Calculated properties

ordered Ga0.4Al0.6As in No. 5, neutral aluminum vacancy (site 1 of 2), 40-atom cell
functional: LDA
remark: doubtful: the moment doesn't fit the electron count, so bands are partly filled on this k-mesh
net spin magnetic moment per cell: 0.778 μB
maximum atom-resolved spin moment: 0.137 μB

(001) NaCl-type SnSe surface, 14.9 Å film
functional: HSE06
calculated E_g^dir: 0.235 eV
measured: bulk SnSe (orthorhombic layered Pmcn, Pnma): smallest direct gap = 1.05 eV (300 K, polarised white-light reflection/transmission)

(100) U2Pt2In surface in No. 136, 3.7 Å film
functional: LDA
remark: doubtful: it includes the strain energy of another functional's geometry
surface energy: 1.90 J/m^2

(110) UAu2Al2 surface in No. 67, 4.3 Å film
functional: rVV10
remark: not the ground state; doubtful: it includes the strain energy of another functional's geometry
surface energy: 1.29 J/m^2

Sr10Bi4O3 in No. 139, neutral bismuth antisite on the strontium site (site 2 of 4), 34-atom cell, from the pure elements
functional: r2SCAN+D3(BJ)+SOC
remark: doubtful: it includes the strain energy of another functional's geometry
E_f: -0.65 eV

(110) half-Heusler MgPdSb surface, 15.5 Å film
functional: SevenNet-l3i5 (machine-learned potential)
surface energy: 0.68 J/m^2

HfZrNbN3 in No. 187, tin-on-hafnium substitution, 1 in 8
functional: r²SCAN
remark: doubtful
substitution energy: 6.34 eV

Hf2ZrIn3 in Cmmm, (010) surface, 6.6 Å film
functional: r²SCAN
surface energy: 1.48 J/m^2

SrPbSe2 in No. 166
functional: PBEsol
stiffness matrix element C13: 38.21 GPa
stiffness matrix element C33: 74.98 GPa
stiffness matrix element C44: 41.58 GPa
Poisson's ratio (Voigt–Reuss–Hill average): 0.264
polycrystalline longitudinal elastic wave velocity v_l: 3.669 km s⁻¹
transverse elastic wave velocity in the polycrystal: 2.079 km s⁻¹

Sc2Pt2Ga in No. 71
functional: r²SCAN
density of states within about 0.4 eV of the Fermi energy: 0.604 states/eV per atom

BaTa2Se3S3 in No. 8
functional: PET-MAD-S 1.6 (machine-learned potential)
remark: doubtful: the cell and its end members may not have kept one structure
mixing energy relative to BaTa2S6 and BaTa2Se6 in the C2/m structure: -5.981 meV atom⁻¹

Cs2CaClI3 in No. 71
functional: SG4
remark: doubtful
orientationally averaged effective hole mass (harmonic average): 1.591 m0